First-principles data

Measurements on TiO2 (anatase, I41/amd) find a smallest direct gap of 3.5 eV. We ran HSEsol on titanium dioxide in P4<sub>2</sub>/nmc and found that its calculated minimum direct band gap is 3.974 eV. We ran AM05 on H2PbAlO2F3 in P-1 (+2.4% biaxial strain in the (001) plane) and found that its calculated minimum direct band gap is 4.672 eV. When LaYSc2O6 in P-3m1 (+3% biaxial strain in the (10-10) plane) is calculated with HSE06, the calculated minimum direct band gap is 4.801 eV. When SnGeSeTe in Pm (at 0.5 GPa) is calculated with HSE06@PBE, the calculated minimum direct band gap is 0.931 eV. When Ag3AuIn4N4I4 in C2 (-1.2% uniaxial strain along [010]) is calculated with PBEsol (remark: doubtful: the gap is so narrow that the bands may be crossed or inverted), the calculated minimum direct band gap is 0.413 eV. When Sr<sub>2</sub>TiSnO<sub>6</sub> in P4/mmm (at 4 GPa) is calculated with PBE+U, the calculated minimum direct band gap is 2.927 eV. We ran r²SCAN on half-Heusler ZrCoSb in F-43m and found that its calculated minimum direct band gap is 1.969 eV. We ran PBE on ZnSnF6 in Pm and found that its calculated minimum direct band gap is 1.806 eV. We ran r²SCAN on Ge<sub>2</sub>ZrTiO<sub>6</sub> in Pmm2 and found that its calculated minimum direct band gap is 2.470 eV. Experimentally, unstrained LaLuO3 (perovskite, Pnma) has an optical gap of 5.6 eV. When lanthanum lutetium oxide in P3m1 (-0.75% uniaxial strain along [11-20]) is calculated with PBEsol, the calculated minimum direct band gap is 4.452 eV. When SnCdO2 in Cm is calculated with LDA, the calculated minimum direct band gap is 1.434 eV. When ZrMo2O8 in C2/c (+2% uniaxial strain along [100]) is calculated with PBE, the calculated minimum direct band gap is 2.933 eV. When PbSrHf2O6 in P-6m2 (on the lattice of PbSrPt2O6) is calculated with HSE06, the calculated minimum direct band gap is 3.975 eV. We ran B3LYP on InAlS<sub>3</sub> in Cm (-3% uniaxial strain along [010]) and found that its calculated minimum direct band gap is 3.034 eV. We ran HSE06 on a 2D sheet of cadmium bromide and found that its calculated minimum direct band gap is 4.643 eV. In experiments on unstrained WMoSe4 (alloy, P63/mmc), the smallest direct gap is 1.56 eV (optical absorption at room temperature). When WMoSe<sub>4</sub> in P-6m2 (-2.25% uniaxial strain along [0001], other dimensions held) is calculated with TASK, the calculated minimum direct band gap is 1.466 eV.